DFT results

Hg4SSeTe2 (I-42m), +1.2% uniaxial strain along [110] by HSE06 → calculated band gap 0.00 eV
AlInSe2 (C2/c, monoclinic) by SCAN+rVV10 (remark: doubtful: the gap is so narrow that the bands may be crossed or inverted) → calculated band gap 0.14 eV
CdMg3SSeTe2 (Cm, monoclinic) by HSEsol → calculated band gap 2.26 eV
Ag2SCl6 (C2/m, monoclinic) by PBEsol → calculated band gap 1.34 eV
Zn4PbTe3Se2 (C2/m, monoclinic) by HSE06 → calculated band gap 0.00 eV
AgZn2GaSe4 (I-42m) by MS2 → calculated band gap 1.09 eV
Al4ZnTi5 (P4/mmm, tetragonal) by rev-vdW-DF2 → calculated band gap 0.00 eV
NiPtSi (P3m1, trigonal) by HSEsol → calculated band gap 0.00 eV; vs measured: NiPtSi (P-62m): band gap = 0 eV (metallic, no gap)
Ta3Cr5 (P4/mmm) by PBEsol → calculated band gap 0.00 eV
Pb2P2Te5 (P-3m1, trigonal) by rVV10 (remark: doubtful: the gap is so narrow that the bands may be crossed or inverted) → calculated band gap 0.12 eV
dry ice (CO2), P = 2 GPa by HSE06+D3 → calculated band gap 8.79 eV
SrAuCuGe2 (I-4m2) by HSE12 → calculated band gap 0.00 eV
SnHfO4 (Cmmm, orthorhombic), -1.5% (001) biaxial strain by LDA (VWN) → calculated band gap 2.38 eV
GaAgPdCa (R3m, rhombohedral) by HSE06 → calculated band gap 0.00 eV
SiO2 (P21/c, monoclinic), -1.5% (100) biaxial strain by r2SCAN → calculated band gap 6.31 eV; vs measured: unstrained SiO2 (amorphous, fused silica): band gap = 9.0 eV (298 K)
Be5MgS2Te4 (P3m1, trigonal), uniaxially strained by +1.5% along [0001] by TPSSh → calculated band gap 1.29 eV